InAlAs2 in Pmn21 was studied in PBE+D3(BJ), where its volume equals 26 Å³ per atom.
fluorite-type SnO2 was studied in r2SCAN, where its Poisson's ratio (Hill average) equals 0.365. In the lab, SnO2 (P42/mnm) shows a Poisson's ratio of 0.29 (single crystal, Voigt-Reuss-Hill average of ultrasonic elastic constants).